DFT results

formula & space group & functional & compression modulus [GPa] & experiment \\
\hline
Ba3ZnO4 & P21/m & r²SCAN & 77 & - \\
PbGd2Se4 & P2/m & r²SCAN & 44 & - \\
CsTbCdSe3 & Cmcm & r²SCAN & 25 & - \\
defect chalcopyrite ZnAl2Se4 & - & r2SCAN+rVV10 & 48 & bulk modulus 43.7 GPa (defect chalcopyrite, second-order Birch-Murnaghan fit, high-pressure X-ray diffraction) \\
Pd5Se4 & I4/m & r²SCAN & 70 & - \\
AgCuZnSiTe4 & I-4 & r²SCAN & 52 & - \\
B6As & R-3m & r²SCAN & 191 & bulk modulus 150 GPa (powder, 300 K, synchrotron X-ray diffraction in a diamond anvil cell) \\
Sr3Ga8 & Immm & r²SCAN & 51 & - \\
LaCoGeN & P4/nmm & r²SCAN & 145 & - \\
Cr2C & P-31m & GGA-PBEsol & 309 & - \\
Ge2As2Te5 & P-3m1 & r2SCAN+D4 & 37 & - \\
Ni2Co(PO4)2 & P21 & r2SCAN+U & 109 & - \\
Hf3TiN2 & C2/m & r²SCAN & 185 & - \\
Pd4GeSb & Pnma & r²SCAN & 140 & - \\
Y4ZrRh5 & P4/mmm & r²SCAN & 126 & - \\
VO2 & C2 & r2SCAN+U & 167 & VO2 (monoclinic M1, P21/c): bulk modulus 194 GPa (single crystal, 300 K, single-crystal XRD equation of state) \\
MgV3O7 & Pnma & r2SCAN+U & 80 & - \\
ZnTiNb2O8 & C2/c & r2SCAN+rVV10 & 185 & - \\
CaHfO3 & R3c & r²SCAN & 165 & - \\
WZ InAs & - & r2SCAN+rVV10 & 60 & InAs (phase not stated): bulk modulus 57.9 GPa (293 K, from single-crystal elastic constants) \\
InAsS4 & P2/m & r2SCAN+rVV10 & 38 & - \\
ScAl3N4 & Amm2 & r²SCAN & 188 & - \\
Rb2Te2 & P-62m & r²SCAN & 13 & - \\
SiS2 & P21/c & r2SCAN+D4 & 18 & - \\